Computed values

RaGa4O7 in Pnma; Boltzmann equation in r2SCAN; coherence fraction κC/(κP + κC) at 300 K from r2SCAN BTE calculations: 27.86 %; mean relative phonon linewidth at 300 K (BTE, r2SCAN): 2.71 %
Ge3P4 in P-43m; HSE06; a-axis lattice thermal conductivity at 300 K (BTE, HSE06): 24.71 W/(m·K); κph,b (300 K, HSE06 BTE): 24.71 W/(m·K); κL,c (300 K, BTE, HSE06): 24.71 W/(m·K); thermal-conductivity-weighted median phonon mean free path at 300 K from HSE06 BTE calculations: 97.6 nm; direction-averaged LTC in the isotopically pure limit at 300 K (phonon BTE at the HSE06 level): 29.98 W/(m·K); four-phonon scattering fraction for heat-carrying phonons at 300 K (BTE, HSE06): 6.2 %
AuI2 in C2/m; r2SCAN+rVV10; shear modulus μ: 8 GPa; E: 20 GPa
MgInON in No. 29; HSE06; calculated bandgap: 2.0 eV
Bi₃AsSe₃ in No. 11; phonons at Γ and the response to a field (r2SCAN); AMSET input static dielectric constant ε0: 103.7; effective energy of the polar optical phonons: 17 meV
Mg6NiTe2 in P-62m, (21-30) surface; r2SCAN+rVV10; specific surface energy: 0.5 J/m2
KAg₂AsO₄ in No. 121; HSEsol; volume: 15 A^3/atom [measured: volume 15.42 Å³/atom (293 K, diffraction)]
Ti₂NbSn in No. 225, wavelength: 633, thickness: 10; PBEsol, from the optical spectrum; free-carrier plasma energy: 3.77 eV
Cd₄ZnTe₅ in No. 160; G0W0 from r2SCAN, with spin-orbit coupling where it matters, averaged at 300 K, over all directions; avg. mh* at the G0W0 level: 0.511 m_0
CuHg₂AlS₄ in No. 121; r2SCAN+rVV10; heat of formation: -0.6 eV atom⁻¹
Y₆Ni₂Pt in No. 71; r2SCAN; incompressibility: 67 GPa
ThRe2Al10 in Cmcm; r2SCAN, from the optical spectrum; free-carrier plasma energy: 2.25 eV
Cu₂TiSe₃ in No. 12; HSE06; calculated min. direct gap: 1.19 eV; crystallographic density Dx: 5.79 g/cm3; energy relative to competing phases: 22 meV/atom
MgGa₂SnN₄ in No. 7, temperature: 900, bands: hse06, carriers: electrons, doping: 19; phonons at Γ and the response to a field (r2SCAN+rVV10); AMSET input static dielectric constant ε0: 9.8; effective energy of the polar optical phonons: 86 meV
Co₂GeAs in No. 14; PBEsol; crystallographic density Dx: 8.65 g/cm3; energy relative to competing phases: -21 meV/atom; electronic DOS g(EF): 0.22 per eV per atom
Pd₁₄AlSn in No. 123; r2SCAN; volume: 15 A^3/atom
Fe₅Co₆Si in No. 71; r2SCAN; maximum local magnetic moment: 3.14 Bohr magnetons; magnetisation μ0M: 2.18 T; absolute DOS spin polarization at EF: 4 %; magnetic energy difference ΔE = E_other − EFM (lowest-energy other order): 158 meV per magnetic atom
Mg3ZnGa3 in C2/m, (001) surface; r2SCAN; workfunction: 4.0 eV
Pd₅ZnSe in No. 123; r2SCAN; calculated bandgap: 0.0 eV
K₂TbCl₅ in No. 62; r2SCAN (remark: 4f moments left out); total magnetic moment per atom: 0.0 μ_B/atom
YSnGe in No. 63; r2SCAN+rVV10; shear modulus μ: 47 GPa; E: 117 GPa
Tl2Te2O5 in P21/c; a fit to the RPA's screening (on r2SCAN's bands); screening wavenumber: 1.26 Å⁻¹
orthorhombic germanium monosulfide; DD-RSH-CAM with spin-orbit coupling; offset of the lowest direct gap above the band gap calculated with DD-RSH-CAM: 0.06 eV
YPaTe₄ in No. 166; r2SCANh, of the electrons alone, at long wavelengths; Δn: 0.081; refraction index: 3.579